DFT results

According to GW (G0W0 from PBE), Be1 Li1 P1 (P4/nmm) (+0.75% uniaxial strain along [001]) has a calculated smallest direct gap of 2.418 eV. According to r²SCAN+D4, Li2HgBr4 (I-42m) has a calculated smallest direct gap of 2.862 eV. According to DFT-HSE06, cubic elpasolite Cs₂KInCl₆ has a calculated smallest direct gap of 5.079 eV. According to DFT (LDA), Al2 Se5 (C2/m) (-1% uniaxial strain along [010]) has a calculated smallest direct gap of 1.522 eV. According to DFT-HSE06, Hf3 Pt2 S1 Se9 (P3m1) has a calculated smallest direct gap of 1.637 eV. According to CAM-B3LYP, Mg2 O4 Si1 (Fd3̄m) (+2% biaxial strain in the (110) plane) has a calculated smallest direct gap of 10.00 eV. When unstrained Mg2 O4 Si1 (Pnma) is measured, the optical gap is 8.4 eV (optical absorption and reflectivity). At the Hartree-Fock level, Ag1 As1 In2 S2 (I4̄m2) shows a calculated smallest direct gap of 6.727 eV. At the DFT (LDA) level, ordered La₂GeBr₁.₅Cl₀.₅ (Cm) shows a calculated smallest direct gap of 0.321 eV. At the TASK level, As4 Li6 Lu1 Y1 (C2/m) (+1% biaxial strain in the (100) plane) shows a calculated smallest direct gap of 1.056 eV. According to CAM-B3LYP, K1 Li2 Sb1 (Amm2) has a calculated smallest direct gap of 3.480 eV. At the optB88-vdW level, Ba1 Ge2 O5 (C2/c) shows a calculated smallest direct gap of 2.196 eV. At the DFT-HSE06 level, ordered Ga₀.₅Al₀.₅BN₂ (Cm) shows a calculated smallest direct gap of 5.438 eV.